Computed values

1. PTaC2, sheet: RPBE density of states within about 0.4 eV of the Fermi energy 0.301 states/eV per atom
2. GaCuSiO4 (space group Cc), Mn substituting for Cu, 1/6 substitution: r2SCAN cell parameter a 6.071 Å, cell parameter along the b axis 10.40 Å, unit-cell edge length c 5.686 Å, average nearest-neighbor distance at the 3-coordinate dopant site 2.041 Å, relative change in mean atomic volume 1.088 %
3. AuCd-type PtMo, (001) face, d_slab = 9.8 Å: PET-OMat-S (machine-learned potential) surface energy σ 2.02 J/m2
4. YIn2AlO6 (space group R3): r2SCAN mass density 6.085 g/cm^3, mean distance to the closest neighbouring atom 2.008 Å, cell parameter a 5.387 Å, unit-cell edge length c 14.38 Å, mean bond length at the Y site for 6-fold coordination 2.275 Å, mean bond length at the In site for 6-fold coordination 2.206 Å
5. NbHf2N3 (space group Immm), (001) face, d_slab = 19.0 Å: PBE (remark: doubtful: it includes the strain energy of another functional's geometry) surface energy σ 2.72 J/m2
6. AlGaSc2O6 (space group R3), Pb substituting for Sc (site 1 of 2), 1/8 substitution: AM05 (remark: doubtful: it includes the strain energy of another functional's geometry) substitution energy 7.94 eV
7. VGaC2 (space group P63mc): PBEsol mean atomic volume 12.0 Å³ per atom
8. NiCoFe (space group I4mm): LDA (remark: doubtful: it includes the strain energy of another functional's geometry) ΔEf 0.07 eV atom⁻¹
9. GaBP2 (space group R3m), (11-20) face, d_slab = 7.1 Å: r2SCAN surface energy σ 0.75 J/m2
10. FeNiB2 (space group Pmn21): LDA density of states within about 0.4 eV of the Fermi energy 0.480 states/eV per atom
11. rucklidgeite (PbBi2Te4) (space group R-3m): HSE06 theoretical VBM–CBM gap 0.82 eV; vs experimental value: band gap = 0.23 eV (an indirect gap, at 17 K, by angle-resolved photoemission, on a single crystal)
12. rock-salt rubidium chloride, (001) face, d_slab = 6.7 Å: PBE surface energy σ 0.10 J/m2
13. PtSnSe4 (space group C2/m): vdW-DF-C09 (remark: doubtful: so small a gap may close between the k-points) theoretical VBM–CBM gap 0.03 eV
14. SrPbTi2O6 (space group Pmm2), neutral Ti vacancy, 30-atom cell: PBE (remark: doubtful: the moment doesn't fit the electron count, so bands are partly filled on this k-mesh) total spin moment per cell 1.334 μ_B, largest local magnetic moment (spin contribution) 0.453 μ_B
15. ZnZrO3 (zinc zirconate) (space group R3c), (11-20) face, d_slab = 10.6 Å: PBEsol mean distance to the closest neighbouring atom 1.969 Å, slab thickness between the outermost nuclei 10.06 Å, minimum atomic pair distance r_min 1.833 Å
16. MoNbZr2N4 (space group Pmm2), neutral Zr vacancy (site 2 of 2), simulation box of 32 atoms: LDA density of states within about 0.4 eV of the Fermi energy 0.367 states/eV per atom
17. GaInSbAs (space group R3m), (11-20) face, d_slab = 10.8 Å: PBEsol mean distance to the closest neighbouring atom 2.542 Å, slab thickness between the outermost nuclei 9.197 Å, minimum atomic pair distance r_min 2.429 Å
18. W2Zr3Si3 (space group P63/mcm), neutral Si vacancy, simulation box of 32 atoms: PBEsol mean radial displacement of the defect's first coordination shell (positive outward) -0.039 Å, maximum host-atom displacement Δr_max 0.612 Å
19. IrCu (space group P4/mmm): PBEsol cell parameter a 2.654 Å, unit-cell edge length c 3.671 Å, mass density 16.43 g/cm^3, mean distance to the closest neighbouring atom 2.625 Å, minimum atomic pair distance r_min 2.625 Å
20. lonsdaleite silicon, (10-10) face, 6.6 Å slab, dangling bonds saturated with H: PBE E_vac − E_CBM 3.49 eV
21. GeSiO4 (space group C2221): HSE06 theoretical max. energy gap near EF 6.115 eV, theoretical E_gap (HOMO-LUMO) 6.115 eV
22. rock-salt HfC (space group Fm-3m), (110) surface, 8.2 Å film: PBE density of states within about 0.2 eV of the Fermi energy 0.413 states/eV per atom
23. TaP2 (tantalum diphosphide) (space group C2/m), (100) face, d_slab = 11.6 Å: PBEsol mean distance to the closest neighbouring atom 2.411 Å, slab thickness between the outermost nuclei 9.942 Å, minimum atomic pair distance r_min 2.206 Å
24. Mo4SSe7 (space group P3m1), neutral Se antisite on the Mo site (site 1 of 4), 36-atom cell, μi = μi(pure element): rev-vdW-DF2 formation enthalpy 4.94 eV